Simulation summary

Na2Be4(B2O5)(BO3)2 (space group P1, No. 1), single point on the r2SCAN geometry by G₀W₀@r²SCAN => calculated band-gap energy 8.56 eV
Tl2Cu2SnS4 (space group Ibam) by r²SCAN0 => calculated band-gap energy 2.14 eV; vs lab value: band gap 1.4 eV (powder)
spinel CdCr2S4 (space group Fd-3m) by PBEsol => calculated band-gap energy 0.19 eV; vs lab value: optical gap 1.6 eV (spinel, 300 K, approximate)
γ-Bi2WO6 by r²SCANh => calculated band-gap energy 3.32 eV
argyrodite-type Ag7AsS6 by HSE06+D3 => calculated band-gap energy 1.56 eV
AgInTe2 (space group I-42d, No. 122) by HSE06 => calculated band-gap energy 1.01 eV; vs lab value: band gap 1.03 eV
vacancy-ordered double perovskite Cs2SnBr6 (space group Fm-3m, No. 225), r2SCAN+rVV10 optimized structure by HLE17 => calculated band-gap energy 1.67 eV
spinel ZnCr2S4 by PBE+D3 (remark: D3 may have made this false) => calculated band-gap energy 0.81 eV